First-principles data

sinoite (Si2N2O), +2.4% shear strain between [100] and [001] / HSE06 / average nearest-neighbor distance ⟨d_NN⟩ 1.661 Å / shortest O nearest-neighbour distance 1.622 Å / maximum first-shell bond length around oxygen 1.623 Å
In2IrCa (space group No. 63), on the lattice of SrIrIn2 / r²SCAN / average nearest-neighbor distance ⟨d_NN⟩ 2.873 Å / Ca-site bond length averaged over the 13 nearest neighbours 3.452 Å
SnCd4Se5 (space group No. 166), on the lattice of Cd4SnS5 / r²SCAN / average nearest-neighbor distance ⟨d_NN⟩ 2.749 Å / Se-site bond length averaged over the 6 nearest neighbours 2.766 Å
AgMo3 (space group No. 223), on the lattice of Mo3Ir / r²SCAN / average nearest-neighbor distance ⟨d_NN⟩ 2.561 Å / Ag-site bond length averaged over the 12 nearest neighbours 2.781 Å
SnCdCs2TeSe3 (space group No. 8), on the lattice of Cs2ZnSnTeSe3 / HSE06 / average nearest-neighbor distance ⟨d_NN⟩ 2.839 Å / Cd-site bond length averaged over the 4 nearest neighbours 2.741 Å
K2CaPbI6 (space group Fm-3m), on the lattice of K2CaPbBr6 / HSE06 / average nearest-neighbor distance ⟨d_NN⟩ 3.125 Å / I-site bond length averaged over the 2 nearest neighbours 2.912 Å
SrRuO3 (space group I4/mcm), +2.4% biaxial strain in the (100) plane, other dimensions held / r²SCAN / average nearest-neighbor distance ⟨d_NN⟩ 2.135 Å / shortest Sr nearest-neighbour distance 2.618 Å / maximum first-shell bond length around strontium 3.092 Å
Ni2MgSrSi2 (space group No. 164), on the lattice of SrMgPt2Si2 / r²SCAN / average nearest-neighbor distance ⟨d_NN⟩ 2.573 Å / Ni-site bond length averaged over the 7 nearest neighbours 2.528 Å
TaSe2 (space group No. 187), +3.6% shear strain between [1-100] and [0001] / r2SCAN+D3(BJ) / average nearest-neighbor distance ⟨d_NN⟩ 2.592 Å / shortest Se nearest-neighbour distance 2.590 Å / maximum first-shell bond length around selenium 2.596 Å
ReW3S8 (space group No. 187), +1.5% biaxial strain in the (0001) plane, other dimensions held / r2SCAN+D3(BJ) / average nearest-neighbor distance ⟨d_NN⟩ 2.409 Å / shortest S nearest-neighbour distance 2.380 Å / maximum first-shell bond length around sulfur 2.419 Å
InGeTe3 (space group No. 148), -4.5% biaxial strain in the (0001) plane, other dimensions held / HSE06+D3 / average nearest-neighbor distance ⟨d_NN⟩ 2.589 Å / shortest Te nearest-neighbour distance 2.533 Å / maximum first-shell bond length around tellurium 2.533 Å
Rb3SbF6 (space group No. 146), +2% biaxial strain in the (0001) plane, other dimensions held / HSE06 / average nearest-neighbor distance ⟨d_NN⟩ 2.367 Å / shortest F nearest-neighbour distance 2.056 Å / maximum first-shell bond length around fluorine 2.343 Å
Pr2O2S (space group P-3m1), +1.5% biaxial strain in the (11-20) plane, other dimensions held / PBEsol / average nearest-neighbor distance ⟨d_NN⟩ 2.457 Å / shortest Pr nearest-neighbour distance 2.333 Å / maximum first-shell bond length around praseodymium 2.359 Å
AlPd2Y (space group No. 194), +2% biaxial strain in the (0001) plane, other dimensions held / r²SCAN / average nearest-neighbor distance ⟨d_NN⟩ 2.730 Å / shortest Pd nearest-neighbour distance 2.651 Å / maximum first-shell bond length around palladium 3.202 Å
HgI2 (space group Cmc21) / r2SCAN+D3(BJ) (remark: doubtful) / average nearest-neighbor distance ⟨d_NN⟩ 2.658 Å / lattice parameter a 4.679 Å / b 7.477 Å / mean first-shell distance ⟨R⟩ for the I site 2.659 Å; vs lab value: a = 4.734, b = 7.408, c = 13.943 Å (on the paper's own axes)
Ta2Ni (space group I4/mmm), on the lattice of Ta2Pt / r²SCAN / average nearest-neighbor distance ⟨d_NN⟩ 2.803 Å / Ni-site bond length averaged over the 12 nearest neighbours 2.810 Å
Au5Ag5Pt2 (space group No. 47), +2% uniaxial strain along [010], other dimensions held / r²SCAN / average nearest-neighbor distance ⟨d_NN⟩ 2.858 Å / shortest Au nearest-neighbour distance 2.817 Å / maximum first-shell bond length around gold 2.959 Å
hexagonal GaInO3 (space group No. 194), +0.75% shear strain between [1-100] and [0001] / HSE06 / average nearest-neighbor distance ⟨d_NN⟩ 1.989 Å / shortest O nearest-neighbour distance 1.917 Å / maximum first-shell bond length around oxygen 2.191 Å
delafossite InCuO2 (space group No. 166), +1.12% shear strain between [0001] and [11-20] / HSE06 / average nearest-neighbor distance ⟨d_NN⟩ 1.924 Å / shortest O nearest-neighbour distance 1.838 Å / maximum first-shell bond length around oxygen 1.838 Å
beta-tridymite SiO2 (space group No. 194), +0.75% shear strain between [11-20] and [0001] / HSE06 / average nearest-neighbor distance ⟨d_NN⟩ 1.601 Å / shortest O nearest-neighbour distance 1.600 Å / maximum first-shell bond length around oxygen 1.602 Å
Cd3BeS2Te2 (space group Pm), +1.5% biaxial strain in the (001) plane, other dimensions held / HSE06 / average nearest-neighbor distance ⟨d_NN⟩ 2.435 Å / shortest Te nearest-neighbour distance 2.464 Å / maximum first-shell bond length around tellurium 2.914 Å
Nb2SrO6 (space group No. 60), on the lattice of CaNb2O6 / r²SCAN / average nearest-neighbor distance ⟨d_NN⟩ 1.910 Å / Sr-site bond length averaged over the 6 nearest neighbours 2.452 Å
Al3Y6O2 (space group No. 139), on the lattice of Y6In3O2 / r²SCAN / average nearest-neighbor distance ⟨d_NN⟩ 2.578 Å / mean first-shell distance ⟨R⟩ for the Al site 3.234 Å
Hg4SeS3 (space group No. 65), on the lattice of Pb4SeS3 / r²SCAN / average nearest-neighbor distance ⟨d_NN⟩ 2.996 Å / Hg-site bond length averaged over the 6 nearest neighbours 3.014 Å
Cr4Mo2V3 (space group No. 164), +3% shear strain between [1-100] and [11-20] / r²SCAN / average nearest-neighbor distance ⟨d_NN⟩ 2.503 Å / shortest Cr nearest-neighbour distance 2.471 Å / maximum first-shell bond length around chromium 2.609 Å
Sn3GeO8 (space group Pmmm), +1% biaxial strain in the (010) plane, other dimensions held / r²SCAN / average nearest-neighbor distance ⟨d_NN⟩ 2.004 Å / shortest O nearest-neighbour distance 1.935 Å / maximum first-shell bond length around oxygen 2.141 Å
BaLaPSe (space group R3m), on the lattice of SrLaPSe / HSE06 / average nearest-neighbor distance ⟨d_NN⟩ 3.015 Å / Ba-site bond length averaged over the 6 nearest neighbours 3.191 Å
Y3CoTe (space group P21/m), +1.5% shear strain between [010] and [100] / r²SCAN / average nearest-neighbor distance ⟨d_NN⟩ 2.849 Å / shortest Te nearest-neighbour distance 3.152 Å / maximum first-shell bond length around tellurium 3.305 Å
WMoO6, sheet, +2% biaxial strain in its plane / r²SCAN / average nearest-neighbor distance ⟨d_NN⟩ 1.779 Å / separation of the outermost nuclei along the surface normal 6.215 Å / shortest O nearest-neighbour distance 1.669 Å / maximum first-shell bond length around oxygen 2.112 Å
ZrHgCu2S2Te2 (space group No. 5), -2.25% uniaxial strain along [001], other dimensions held / HSE06 / average nearest-neighbor distance ⟨d_NN⟩ 2.437 Å / shortest S nearest-neighbour distance 2.307 Å / maximum first-shell bond length around sulfur 2.619 Å
ZnMgCd6S6Se2 (space group No. 42), +3.6% biaxial strain in the (010) plane, other dimensions held / r²SCAN / average nearest-neighbor distance ⟨d_NN⟩ 2.553 Å / shortest Zn nearest-neighbour distance 2.412 Å / maximum first-shell bond length around zinc 2.444 Å
Al3In4P4As3 (space group No. 160), on the lattice of In4Al3P4Sb3 / r²SCAN / average nearest-neighbor distance ⟨d_NN⟩ 2.545 Å / As-site bond length averaged over the 4 nearest neighbours 2.627 Å